crystal; space group; system; functional; remark; result; measured
monoclinic LaCN2Br; P2_1/m; -; r2SCAN's bands fitted to HSE06's (with spin-orbit coupling); -; HSE06+SOC band gap of the bands used 4.51 eV; -
tetragonal RhFe6Ge; P4/mmm; -; DFT-r2SCAN; -; ΔHf -0.06 eV per atom; -
orthorhombic InMgCuTe3; C222_1; -; DFT-r2SCAN; -; bulk modulus B 44 GPa; -
orthorhombic Ga2SrTe4; Cccm; -; r2SCAN+rVV10; -; "shear modulus μ 17.9 GPa; modulus of elasticity 44.3 GPa"; -
orthorhombic SnMgN2; Pna2_1; -; DFT-HSE06; -; "lattice contribution to the thermal conductivity at room temperature, maximum over all directions (Boltzmann transport, HSE06) 47.57 W/m·K; ΔκL/κL from natural to isotopically pure composition (HSE06, 300 K) 10.0 %"; -
RbAs; P212121; -; r2SCAN+rVV10; -; average volume per atom 33.8 Å3/atom; volume = 34.27 Å³/atom (diffraction)
Cu4CdZnSn2S8; P-42m; -; DFT-r2SCAN; -; ΔHf -0.55 eV per atom; -
elpasolite Rb2KGaF6; Fm-3m; -; DFT-HSE06; -; "calculated minimum direct band gap 8.46 eV; calculated band gap in the presence of spin-orbit coupling 8.44 eV"; -
triclinic ZnCu2SiSe3S; P1; -; DFT-r2SCAN; -; ΔHf -0.54 eV per atom; -
pyrite-type CdSe2; Pa-3; -; r2SCAN+rVV10; -; "shear modulus μ 23 GPa; modulus of elasticity 60 GPa"; -
monoclinic Rh3Sr4C5; C2/m; wavelength: 555, thickness: 200; DFT-PBEsol; -; "lowest principal plasma energy 0.40 eV; intermediate-to-maximum principal plasma frequency ratio 0.57; 555 nm reflectivity 37 %; Q_LSP (−ε′/ε″) at 555 nm 0.00; L* 68.2; color coordinate a* 1"; -
tetragonal ordered BeSn0.5Si0.5P2; I-4; -; DFT-HSE06; -; calculated minimum direct band gap 1.92 eV; -
TiCo4Al3; I4/mmm; -; DFT-r2SCAN; -; magnetic moment 0.00 Bohr magnetons per atom; -
MgZn2BeO4; I-42m; -; DFT-r2SCAN; -; "lattice thermal conductivity κa at room temperature from r2SCAN BTE calculations 30.17 W/m·K; b-axis lattice thermal conductivity at room temperature from the Boltzmann transport equation with r2SCAN 30.17 W/m·K; κL,c(300 K) from DFT (r2SCAN) + phonon BTE 26.18 W/m·K; cutoff MFP giving half of the total lattice thermal conductivity at room temperature by the BTE with the r2SCAN meta-GGA 82.6 nm; isotopically pure average lattice thermal conductivity at room temperature (r2SCAN, BTE) 31.28 W/m·K; proportion of heat-carrying phonon scattering due to four-phonon interactions in an r2SCAN BTE calculation at room temperature 5.0 %"; -
orthorhombic AlRu2Ca2; Immm; spin-orbit: if heavy; DFT-r2SCAN; -; "ρph(300 K) along the best-conducting direction (r2SCAN, SOC-corrected where applicable) 7.92 μΩ-cm; resistivity anisotropy ρ_max/ρ_min (r2SCAN, with any spin-orbit correction) 9.90; phonon-limited resistivity at 77 K from the Ziman formula (r2SCAN, including any spin-orbit correction) 3.04 μΩ-cm; relative increase in electron-phonon resistivity with temperature at room temperature in r²SCAN (spin-orbit correction included, if any) 0.356 % per K; Drude momentum relaxation time of electrons at room temperature in r2SCAN, with any spin-orbit coupling correction included 13.4 fs; Drude plasma energy at the r2SCAN level, with any correction for the spin-orbit interaction 4.69 eV"; -
rhombohedral GaPr4Se3; R-3m; spin-orbit: if heavy; linear response in r2SCAN; -; λe-ph 0.53; -
tetragonal HfGeO4; I4_1/a; -; r2SCAN+rVV10; -; max. principal κL (300 K, BTE, r2SCAN) 14.58 W/m·K; -
hexagonal WNa6P4; P6_3mc; -; DFT-HSE06; -; calculated minimum direct band gap 1.91 eV; -
NaNdBr4; P2/c; (11-1) surface; r2SCAN+rVV10; perhaps lowered by a distortion; surface energy 0.24 J/m²; -
YCu2P2; P-3m1; (10-12) surface; DFT-r2SCAN; -; work function 4.68 eV; -
Zr2NiCu; P21/m; -; DFT-r2SCAN; -; "crystal density 7.44 g/cm³; E_compound − E_competing phases 15 meV per atom; cohesive energy Ec 5.28 eV per atom; DOS(EF) 0.60 per eV per atom"; -
BaRh6Si4; P-6m2; -; DFT-r2SCAN; -; "crystal density 8.67 g/cm³; E_compound − E_competing phases 34 meV per atom; cohesive energy Ec 5.67 eV per atom; DOS(EF) 0.32 per eV per atom"; -
orthorhombic CaGe6N8; Imm2; -; DFT-r2SCAN; -; magnetic moment 0.00 Bohr magnetons per atom; -
monoclinic CoFe3P4O16; Pm; -; Boltzmann equation in r2SCAN+U; -; "relative contribution of phonon coherences to the lattice thermal conductivity at room temperature (BTE, r2SCAN+U) 5.00 %; mean relative phonon linewidth at room temperature (BTE, r2SCAN+U) 1.80 %"; -